DFT results

Q: What does PBE+D3(BJ) give for Ba2SrSn3O9 (P-3m1)?
A: The mean electron mass is 0.12 m_e.

Q: What does GGA-PBEsol give for a (311)-oriented surface of fcc Pd (10.5 Å slab)?
A: The density of states within about 0.2 eV of the Fermi level is 2.127 states/eV per atom.

Task: estimate the GGA-PBEsol result for TiTa (Cmmm).
Answer: density of states within about 0.2 eV of the Fermi level 1.721 states/eV per atom and mean Fermi velocity 3.653 10⁵ m/s

Q: What does GGA-PBE give for a (110)-oriented surface of rock-salt CsCl (7.5 Å slab)?
A: The mean distance to the nearest neighbour is 3.459 Å, the distance between the film's outermost nuclei is 4.792 Å and the shortest distance between two atoms is 3.458 Å.

Q: What does PET-MAD-S 1.6+D3(BJ) (machine-learned potential) give for InGa3Al3P7 (Cm)?
A: The energy of formation is -0.57 eV/atom.

Q: What does GGA-PBEsol give for GeSc2SeS3 (Imm2)?
A: The energy of formation is -1.36 eV/atom.

Task: estimate the HSE result for WMo3Se8 (Pmm2).
Answer: theoretical widest gap near the Fermi level 1.259 eV and theoretical gap between filled and empty levels 1.259 eV

Task: estimate the MACE-MPA-0 (machine-learned potential) result for SrInCdSb2 (P3m1).
Answer: bulk modulus 32 GPa

Task: estimate the r²SCAN+rVV10 result for a sheet of MoSeTe (Pnma) (1L) (remark: doubtful).
Answer: density of states within about 0.2 eV of the Fermi level 0.157 states/eV per atom

Q: What does r²SCAN give for a neutral nitrogen self-interstitial in InGa3Al2N6 (P3m1) (36-atom supercell)?
A: The theoretical widest gap near the Fermi level is 0.760 eV and the theoretical gap between filled and empty levels is 0.760 eV.

Task: estimate the GGA-PBE result for a (11-20)-oriented surface of InGaSb2 (P3m1) (6.8 Å slab).
Answer: surface energy 0.33 J/m2

Q: What does PBE+D3(BJ) give for a sheet of 2H-GaS (3 monolayers)?
A: The cleavage energy is 0.29 J/m2.

Q: What does DFT-LDA give for hydrogen incorporated on the oxygen sublattice (next to 2 Ca and 2 Hf) in CaHf2O5 (Cmcm) (site fraction 1/20) (remark: doubtful)?
A: The substitution energy is 6.96 eV.

Task: estimate the revTPSS result for a neutral zirconium-site vacancy in ZrTiSe2Te2 (P2/m) (biaxially strained by -0.8% in the (001) plane (ordered-cell indices), supercell of 24 atoms).
Answer: density of states within about 0.4 eV of the Fermi level 0.354 states/eV per atom

Q: What does GGA-PBEsol give for A7 Sb (-1% biaxial strain in the (0001) plane)?
A: The lattice constant a is 4.281 Å and the lattice constant c is 11.17 Å.
In experiments on unstrained Sb (R-3m), a = 4.301, c = 11.222 Å (4 K, diffraction).

Task: estimate the rev-vdW-DF2 result for Sn2GeSe6 (C2/m).
Answer: energy of formation -0.25 eV/atom